First-principles data

With DFT (PBE), we obtain for rhombohedral WTa4C5 [R-3m, #166] a volume of 11.1 Å³/atom. Calculations on orthorhombic Zn5Cu3O8 [Amm2, #38] with DFT (LDA) yield a volume of 11.2 Å³/atom. With DFT (PBE), we obtain for orthorhombic Hg2Zn2SeTe3 [Pmm2, #25] a volume of 31.5 Å³/atom. Calculations on trigonal ScBiAu2O4 [P-3m1, #164] (+1.5% isotropic strain within the (0001) plane) with DFT (PBEsol) yield a volume of 15.9 Å³/atom. With DFT (PBE), we obtain for Pt2O [P-3m1] a volume of 13.6 Å³/atom. With rVV10, we obtain for AlBP2 [P-6m2] a volume of 21.4 Å³/atom. Calculations on rhombohedral indium monophosphide [R-3m, #166] with DFT (PBEsol) yield a volume of 25.5 Å³/atom. Measurements on InP (F-43m) find a volume of 25.27 Å³/atom (diffraction). Calculations on Pb5S3Te2 [R-3m] (-0.8% biaxial strain in the (0001) plane) with DFT (PBE) yield a volume of 30.0 Å³/atom. With DFT (PBE), we obtain for orthorhombic AlNiCoTi [Pmmm, #47] a volume of 12.6 Å³/atom. With DFT (PBE), we obtain for monoclinic TiZr4N5 [C2/m, #12] (+1.5% isotropic strain within the (001) plane) a volume of 11.9 Å³/atom. Calculations on NbMoSe4 [P-6m2] with rVV10 yield a volume of 21.9 Å³/atom. With MACE-MPA-0 (machine-learned potential), we obtain for rhombohedral FeCrO3 [R-3, #148] (under uniaxial strain of +2.4% in the [0001] direction) a volume of 10.7 Å³/atom. With SevenNet-0 (machine-learned potential), we obtain for copper a volume of 11.8 Å³/atom. Experimentally, Cu (Fm-3m) has a volume of 11.81 Å³/atom (diffraction). With DFT (PBEsol), we obtain for cubic InCu2Ag [F-43m, #216] a volume of 15.1 Å³/atom. With MACE-MPA-0 (machine-learned potential), we obtain for orthorhombic Sn4ZnCuO10 [Amm2, #38] a volume of 13.6 Å³/atom. Calculations on rhombohedral SnSi6C7 [R3m, #160] with PET-MAD-S 1.6+D3(BJ) (machine-learned potential) yield a volume of 11.0 Å³/atom. Calculations on orthorhombic BiFe [Cmcm, #63] with DFT (LDA) (remark: not the ground state) yield a volume of 19.3 Å³/atom. With TPSS, we obtain for monoclinic NiCoGeSi [P2_1, #4] a volume of 11.5 Å³/atom. Calculations on orthorhombic WTi [Cmmm, #65] with DFT (PBE) yield a volume of 16.2 Å³/atom. With PBEsol+D3(BJ), we obtain for AlB2N3 [P-6m2] (at 2 GPa) a volume of 9.6 Å³/atom. Calculations on trigonal HgCdTe2 [P3m1, #156] with DFT (PBEsol) yield a volume of 34.5 Å³/atom. Calculations on orthorhombic chromium thiobromide [Pmmn, #59] (under an applied pressure of 2 GPa) with rev-vdW-DF2 yield a volume of 20.6 Å³/atom. Calculations on tetragonal ZrAl2SrO6 [I-42m, #121] (under an applied pressure of 10 GPa) with DFT (PBEsol) yield a volume of 9.6 Å³/atom. Calculations on rhombohedral VTaCN [R3m, #160] with DFT (PBEsol) yield a volume of 9.8 Å³/atom.